Calculated properties

AM05 run on cubic BaSrAlNbO6 (F-43m) finished: theoretical VBM–CBM gap = 3.0 eV
HSE06 run on epsilon-Ti2N (P42/mnm) (remark: without LO-TO splitting) finished: highest-frequency Γ mode without LO–TO splitting = 661 cm-1
r²SCAN+D3(BJ) run on orthorhombic PtNO2F6 (Cmmm), at 2 GPa finished: lowest zone-center optical phonon frequency (negative if imaginary) = -251.6 cm-1
r²SCAN+SOC run on tetragonal ordered Hf0.5Zr0.5Li (P4mm), on the lattice of HfZrAg2 finished: electronic density of states near the Fermi level (within about 0.2 eV) = 0.682 states/eV per atom, ⟨v_F⟩ = 3.758 10⁵ m/s
HSE06 run on orthorhombic Al2In2PAsSb2 (Fmm2), +2% uniaxial strain along [100] finished: V/N = 28 Å³/atom
QSGW run on double perovskite barium calcium tungstate (Fm-3m) finished: theoretical smallest valence-to-conduction band gap at the same k-point = 5.480 eV [lab value: Ba2CaWO6 (I4/m): optical gap 3.6 eV (at room temperature, from the onset of optical absorption)]
r2SCAN run on monoclinic YLu3Sb2S2 (Cm) finished: crystallographic density D_x = 7.994 g/cm3, average distance from each atom to its closest neighbor = 2.826 Å, unit cell dimension a = 13.55 Å, unit cell dimension b = 4.071 Å, length of lattice vector c = 7.048 Å, lattice angle β of the conventional cell = 99.98 degrees
r2SCAN run on LaPt4Zn (Cmmm) (remark: without LO-TO splitting) finished: highest-frequency Γ mode without LO–TO splitting = 236 cm-1